First-principles data

Crystal & Space group & System & Functional & Remark & Result & experiment \\
\hline
tetragonal MoNb2 & I4/mmm, No. 139 & - & r2SCAN meta-GGA & - & net moment 0.00 μB per atom & - \\
orthorhombic Cu5Te4 & Pmm2, No. 25 & wavelength: 633, thickness: 10 & r2SCAN meta-GGA & - & least plasma energy over polarisations 2.58 eV; ratio of the second-greatest to the greatest of the three principal plasma energies 0.97; width of the clear window above the lowest plasmon 0.00 eV; reflectance at 633 nm 46 %; plasmonic quality −ε1/ε2 at 633 nm 0.60; lightness L* 53 & - \\
ScRe2 & P63/mmc & - & r2SCAN meta-GGA & - & density 13.50 g/cm³; energy above competing phases -174 meV/atom; cohesive energy 6.65 eV/atom; states at Fermi level 0.63 per eV per atom & - \\
β-Ga2Se3 & Cc & - & r²SCAN+rVV10 & - & energy of formation -0.69 eV per atom & Ga2Se3 (cubic, F-43m): formation enthalpy = -408.8 kJ/mol, or -0.8474 eV/atom (298 K) \\
Sn23O44 & P2/m & - & G0W0 with the Wannier-Mott model (from r²SCAN) & estimated for the indirect exciton, with the direct one at 3.06 eV, and with the binding by the Wannier-Mott model & calculated optical gap by G0W0 and the Bethe-Salpeter equation 1.68 eV & - \\
cubic CaO4Rh2 & Fd-3m, No. 227 & - & r2SCAN meta-GGA & - & volume 12.5 Å³ per atom & CaO4Rh2 (Pnma): volume = 10.48 Å³/atom (diffraction) \\
cubic PtSbSe & P213, No. 198 & - & DFT-LDA & - & shear modulus 45 GPa; Young's modulus 120 GPa & - \\
B2 IrAl & Pm-3m & spin-orbit: if heavy & the Boltzmann equation for a metal (on r²SCAN's electron-phonon coupling, with PBEsol's spin-orbit correction) & - & phonon-limited resistivity at 300 K in r2SCAN, with any correction for spin-orbit coupling 4.50 μΩ cm; phonon-limited resistivity at 300 K along the best direction in r2SCAN, with any correction for spin-orbit coupling 4.50 μΩ cm; ratio of the highest to the lowest resistivity by direction in r2SCAN, with any correction for spin-orbit coupling 1.00; mean free path of electrons at 300 K in r2SCAN, with any correction for spin-orbit coupling 95.0 nm; Drude lifetime of the electrons at 300 K in r2SCAN, with any correction for spin-orbit coupling 68.9 fs; resistivity at 300 K of a square wire 8 nm wide in r2SCAN, with any correction for spin-orbit coupling 42.1 μΩ cm & - \\
rhombohedral NaSnCl3 (sodium tin trichloride) & R3c, No. 161 & - & r²SCAN+rVV10 & - & static permittivity 9.8 & - \\
delafossite CuAlO2 & R-3m & temperature: 300 & HSE06 hybrid DFT & - & lattice thermal conductivity along c at 300 K by the Boltzmann equation in HSE06 76.04 W/(m K) & thermal conductivity = 3.5 W/(m K) (delafossite, 298 K, bulk material) \\
rhombohedral Al2As3GaSi2 & R3m, No. 160 & - & HSE06 with spin-orbit coupling where it matters, at 300 K & - & density-of-states mass of the electrons in HSE06 1.49 mₑ & - \\
delta-AuSn(11-22) surface & P63/mmc, No. 194 & - & r2SCAN meta-GGA & - & surface energy 0.66 J/m² & - \\
triclinic Mo2O11V2 & P1, No. 1 & - & r²SCANh & - & net moment 0.00 μB per atom & - \\
monoclinic C4GeLi4 & P21/m, No. 11 & - & DFT (PBEsol) & - & net moment 0.00 μB per atom & - \\
hexagonal NbRbS2 & P63/mmc, No. 194 & wavelength: 850, thickness: 1500, diameter: 20, bias: 2, gap: HSE06, bands: hse06 & a photodiode's simulation (drift-diffusion, with HSE06's gap and carriers and r²SCAN+rVV10's spectrum) & - & quantum efficiency at 850 nm 0.00 %; bandwidth-efficiency product 0.00 GHz & - \\
Ni3Ge & I4/mmm & (213) surface, no spin & r2SCAN meta-GGA & - & work function 4.83 eV & - \\
tetragonal Au2HgSe4Sn & I-4, No. 82 & - & r²SCAN+rVV10 & - & volume 27.4 Å³ per atom & - \\
CaCoN & P42/mmc & temperature: 300 & Boltzmann equation in the hybrid HSE06 & - & mean width of the phonons, as a share of their frequency, at 300 K by the Boltzmann equation in HSE06 1.15 % & - \\
tetragonal Mo3Si3Tc2 & I4/m, No. 87 & - & linear response in PBEsol & - & electron-phonon coupling λ 1.12 & - \\
gamma-Y2Si2O7 & P21/c & - & r2SCAN meta-GGA & - & lattice thermal conductivity along a at 300 K by the Boltzmann equation in r2SCAN 5.55 W/(m K); lattice thermal conductivity along b at 300 K by the Boltzmann equation in r2SCAN 5.71 W/(m K); lattice thermal conductivity along c at 300 K by the Boltzmann equation in r2SCAN 6.16 W/(m K); free path beyond which half of the heat is carried at 300 K by the Boltzmann equation in r2SCAN 33.4 nm; mean lattice thermal conductivity with one isotope of each element at 300 K by the Boltzmann equation in r2SCAN 5.86 W/(m K); share of the heat-carrying phonons' scattering that is by four-phonon collisions at 300 K by the Boltzmann equation in r2SCAN 13.1 % & Y2Si2O7 (C2/m): thermal conductivity = 6.3 W/(m K) (polycrystal, 295 K, steady-state thermoreflectance), thermal conductivity = 6.5 W/(m K) (polycrystal, 295 K, TDTR on single grains) \\
Y4GaSe3 & I4/mmm & - & r2SCAN meta-GGA & - & volume 24.5 Å³ per atom & - \\
orthorhombic VF4 (vanadium tetrafluoride) & Pmna, No. 53 & - & r²SCAN+U+rVV10 & - & density 3.48 g/cm³; energy above competing phases 11 meV/atom & VF4 (hexagonal): density = 3150 kg/m³ \\
ErPd5As & P4/mmm & - & r2SCAN meta-GGA & - & product of λ and the phonons' mean square energy in r2SCAN 51 meV²; logarithmic mean energy of the phonons that couple in r2SCAN 13.0 meV & - \\
orthorhombic Ge2InNaSn3 & P21212, No. 18 & temperature: 300, bands: hse06, carriers: electrons, doping: 19 & AMSET without the carriers' screening of phonons (r²SCAN's bands fitted to HSE06's, with spin-orbit coupling) & - & Seebeck coefficient with 10¹⁹ electrons per cm³ at 300 K by AMSET -167 μV/K & - \\
orthorhombic K2FeO4 (potassium ferrate) & Pnma, No. 62 & - & r²SCAN+U & - & calculated band gap 2.14 eV & - \\
orthorhombic I2SnSr3 & Fddd, No. 70 & - & strained cells' levels (r²SCAN, without spin-orbit coupling) & - & electrons' deformation potential 3.1 eV & - \\
rhombohedral CNSc2 & R-3m, No. 166 & - & r2SCAN meta-GGA & - & shear modulus 102 GPa; Young's modulus 258 GPa & - \\
trigonal Ca6GeS12Sn2Sr3 & P3m1, No. 156 & - & r²SCAN+rVV10 & - & energy above competing phases 33 meV/atom & - \\
tetragonal ReTcW2 & P42/mmc, No. 131 & - & r2SCAN meta-GGA & - & density 17.64 g/cm³; cohesive energy 7.35 eV/atom; states at Fermi level 0.923 per eV per atom & - \\
Cu2NiTiO4 & P2/c & - & r²SCAN+U & - & largest atomic moment 1.67 μB; magnetisation 0.00 T; lead of parallel spins over the best other order -3 meV per magnetic atom & - \\
tetragonal Mg3NNa5Sb & P4mm, No. 99 & wavelength: 800, thickness: 10 & r2SCAN meta-GGA & - & yellowness b* 12; chroma C* 14; share of sunlight that a flat surface absorbs 41 %; transmittance of daylight through a film 10 nm thick 75 %; width of the hyperbolic range of photon energy 0.12 eV; contrast of the reflectance between polarisations at 800 nm 10 points & - \\
tetragonal Al3W5 & P-4m2, No. 115 & - & r2SCAN meta-GGA & - & volume 15.4 Å³ per atom & - \\